First-principles data

[B1WC] KSbS₂ (space group C2/c), -0.75% strain applied along the [010] axis: calculated Eg (direct) = 2.460 eV [measured: unstrained KSbS2 (C2/c): band gap = 1.67 eV (polycrystal, 300 K, database entry flagged as not calculated)]
[DFT-HSE06] V3NbN4 (space group Pmm2), on the lattice of Ta3NbN4: DOS near EF (about ±0.2 eV) = 0.060 states/eV per atom
[DFT (LDA)] BeHgGeS₄ (space group I4̄) (remark: doubtful): hole effective mass (harmonic mean over directions) = 0.400 m_0
[DD-RSH-CAM] YLuVAsO₈ (space group I4̄m2): calculated Eg (direct) = 6.917 eV
[HSEsol] BNbO₄ (space group I4̄), at the lattice parameters of BVO₄: calculated band gap = 6.0 eV
[DFT-r2SCAN] Hf₃GeO₈ (space group I4̄2m): static dielectric constant κ = 22
[DFT-r2SCAN] Ta6C5 (space group C2/m), -1% biaxial strain in the (001) plane: V/N = 12 Å³/atom
[DFT-PBEsol] IrCu₂Al (space group I4/mmm): V/N = 13 Å³/atom
[optB86b-vdW] Fe₃In (space group Pm3̄m): V/N = 13 Å³/atom
[DFT-r2SCAN] Cu2CdPbS2Se2 (space group C2), +3.6% shear strain between [010] and [100]: DOS near EF (about ±0.2 eV) = 0.225 states/eV per atom, strain energy Es = 2.596 meV atom⁻¹, tangential stress = 0.970 GPa
[rVV10] ZrPt₃S₈ (space group P3̄m1) (remark: without LO-TO splitting): top zone-centre optical mode = 336 1/cm
[DFT (LDA)] ZnPb₃Te₄ (space group R3m) (remark: without LO-TO splitting): top zone-centre optical mode = 198 1/cm